{"compound": "TlPbI3", "space_group": "#63", "method": "r2SCAN", "remark": "doubtful", "m_h* (harmonic average over directions) [m_0]": 0.759}
{"compound": "InGa2PAs2", "space_group": "#156", "method": "PBE", "lattice constant a [Å]": 4.108, "c [Å]": 10.12, "D_calc [g/cm³]": 4.883, "average nearest-neighbor distance [Å]": 2.496, "shortest nearest-neighbor distance [Å]": 2.475}
{"compound": "ZnTe", "system": "(10-10) film, about 7 Å thick, with Se for the outermost Te", "method": "PBEsol", "electron affinity (EA) [eV]": 3.89}
{"compound": "HfSn3S4Se4", "space_group": "Pm", "system": "sheet, 1 layer", "method": "HSE06@PBE", "theoretical band gap [eV]": 1.01}
{"compound": "Ti2WVO8", "space_group": "#8", "method": "r2SCAN", "remark": "doubtful: it includes the strain energy of another functional's geometry", "enthalpy of formation [eV per atom]": -2.82}
{"compound": "MoW2N3", "space_group": "#155", "method": "LDA", "mean density of states in a window of roughly ±0.4 eV centred on E_F [states/eV per atom]": 0.542}
{"compound": "HfTiN2BrCl", "space_group": "#6", "method": "HSE06", "theoretical band gap [eV]": 2.15}
{"compound": "zinc-blende GaBi", "method": "PBEsol", "V/N [Å³/atom]": 31.8}
{"compound": "Cs2MnTe2", "space_group": "#15", "system": "substitutional Ba on the Cs site, sublattice concentration 1/12", "method": "HSEsol", "theoretical largest gap near E_F [eV]": 2.517, "theoretical E_LUMO − E_HOMO [eV]": 0.073, "highest spin magnetic moment among all atomic sites [Bohr magnetons]": 4.429}
{"compound": "Co2Ni2Cu", "space_group": "#71", "system": "(0 0 1) surface plane, 12.4 Å thick film", "method": "PBEsol", "E_surf [J m-2]": 2.91}
{"compound": "PbSn3O4", "space_group": "#38", "method": "LDA", "V/N [Å³/atom]": 17.2}
{"compound": "InGa3Se3S", "space_group": "#156", "system": "substitutional Pb on the In site, ε_biaxial = +2%, strain plane (0001) in the ordered-cell basis, doping level 1/4", "method": "PBE+D3(BJ)", "lattice constant a [Å]": 3.863, "c [Å]": 15.88, "mean distance between the dopant and its 4 nearest neighbours [Å]": 2.780, "relative change in volume per atom [%]": 0.773}
{"compound": "HfZrN2", "space_group": "#187", "system": "neutral vacant N site, pure-element reservoirs, 36-atom supercell", "method": "LDA", "remark": "doubtful: it includes the strain energy of another functional's geometry", "formation enthalpy [eV]": 4.60}
{"compound": "Hf3ZrS8", "space_group": "#10", "system": "two-dimensional structure, layer number N = 1", "method": "HSE06@PBE", "ionisation energy [eV]": 6.91}
{"compound": "HfZr2N3", "space_group": "#139", "system": "(1 1 0) surface plane, 4.6 Å thick film", "method": "PBE", "E_surf [J m-2]": 1.43}
{"compound": "Al4PAs3", "space_group": "Amm2", "method": "PBEsol", "lattice constant a [Å]": 3.978, "lattice parameter b [Å]": 7.952, "c [Å]": 11.24}
{"compound": "Sn2Se3S", "system": "substitutional vanadium on the Sn site (next to 6 Se) in a sheet, sublattice concentration 1/12", "method": "PBEsol", "remark": "doubtful: it includes the strain energy of another functional's geometry", "substitution energy [eV]": -0.14}
{"compound": "Ga2Al2GeO8", "space_group": "#12", "method": "SevenNet-l3i5 (machine-learned potential)", "VRH shear modulus G [GPa]": 85.55, "E_VRH [GPa]": 217.3, "Poisson's ratio from the Hill-averaged bulk and shear moduli": 0.270, "aggregate compressional wave velocity V_P [km/s]": 7.572, "shear sound speed (polycrystalline) [km/s]": 4.250, "Debye temperature derived from elastic moduli [K]": 640.5}
{"compound": "L10 NiFe", "system": "(1 1 0) surface plane, 3.5 Å thick film", "method": "PBEsol", "WF [eV]": 4.67}
{"compound": "Pb3S2Se", "space_group": "#164", "method": "PBE", "elastic constant C44 [GPa]": 42.15, "Poisson's ratio from the Hill-averaged bulk and shear moduli": 0.259, "aggregate compressional wave velocity V_P [km/s]": 3.443, "shear sound speed (polycrystalline) [km/s]": 1.963, "Debye temperature derived from elastic moduli [K]": 214.1}
{"compound": "monoclinic InSe", "system": "two-dimensional structure, 4L", "method": "PBE+D3(BJ)", "electron affinity (EA) [eV]": 4.15, "experiment": "InSe (layered, R3m): electron affinity 4.45 eV (few layers)"}
{"compound": "CrAlO2Cl2", "space_group": "#25", "method": "LDA", "highest spin magnetic moment among all atomic sites [Bohr magnetons]": 3.061}
{"compound": "SrCaCd4Sb4", "space_group": "C2/m", "method": "PET-MAD-S 1.6 (machine-learned potential)", "V/N [Å³/atom]": 29.8}
{"compound": "chalcopyrite AgInSe2", "space_group": "I-42d", "system": "(110) surface, 6.6 Å film", "method": "HSE06", "theoretical minimum direct band gap [eV]": 2.214, "experiment": "bulk AgInSe2 (chalcopyrite, I-42d): band gap 1.2 eV (direct)"}